Simulation summary

* Ni-Co-Al compound Ni$_{3}$Co$_{3}$Al$_{2}$ [No. 187]: DFT-LDA cell volume per atom 11 Å^3/atom
* TiS2 [P-3m1], +2.4% biaxial strain in the (0001) plane: GFN1-xTB (tight binding) (remark: doubtful: it relaxed to a cell whose proportions differ from the given one's by over 8%) cell volume per atom 18 Å^3/atom [observed: unstrained TiS2 (P-3m1): volume 18.96 Å³/atom (diffraction)]
* AlGaO3 [R3c]: MACE-MPA-0+D3(BJ) (machine-learned potential) cell volume per atom 9 Å^3/atom
* strontium scandium tin oxide SrSc$_{2}$SnO$_{6}$ [No. 155], at 4 GPa: rigid-ion Morse (force field) cell volume per atom 12 Å^3/atom
* lutetium palladium silicide Lu$_{2}$Pd$_{2}$Si [No. 127]: DFT (PBEsol) cell volume per atom 19 Å^3/atom
* cesium tantalum bismuth sulfide Cs$_{2}$TaBiS$_{6}$ [No. 225]: PET-OMAD-S (machine-learned potential) cell volume per atom 27 Å^3/atom
* niobium arsenide NbAs$_{2}$ [No. 12]: AM05 cell volume per atom 18 Å^3/atom [observed: volume 18.01 Å³/atom (295 K, diffraction)]
* strontium scandium rhenium oxide Sr$_{2}$ScReO$_{6}$ [No. 225], +2.25% biaxial strain in the (001) plane: SevenNet-l3i5 (machine-learned potential) cell volume per atom 14 Å^3/atom
* barium vanadium antimonide BaVSb$_{2}$ [No. 139]: PET-OMat-S (machine-learned potential) cell volume per atom 30 Å^3/atom
* In5PAs4 [Cm]: DFT (PBEsol) cell volume per atom 28 Å^3/atom
* niobium vanadium nitride NbVN$_{2}$ [No. 156], -1% biaxial strain in the (0001) plane: DFT (PBE) cell volume per atom 10 Å^3/atom
* cadmium zinc telluride CdZn$_{7}$Te$_{8}$ [No. 160], +1% biaxial strain in the (0001) plane: DFT (PBE) cell volume per atom 31 Å^3/atom
* Zr-Nb-Cr-Mn compound Zr$_{2}$Nb$_{2}$Cr$_{5}$Mn$_{3}$ [No. 194]: DFT (PBE) cell volume per atom 14 Å^3/atom
* BiNbTe4 [Imma], -0.5% biaxial strain in the (010) plane: PET-OMAD-S (machine-learned potential) cell volume per atom 32 Å^3/atom
* magnesium zinc oxide Mg$_{3}$ZnO$_{4}$ [No. 221]: SevenNet-l3i5 (machine-learned potential) cell volume per atom 10 Å^3/atom
* Cu-Ru-Mo-Ni compound CuRuMoNi [No. 216]: DFT (PBEsol) cell volume per atom 13 Å^3/atom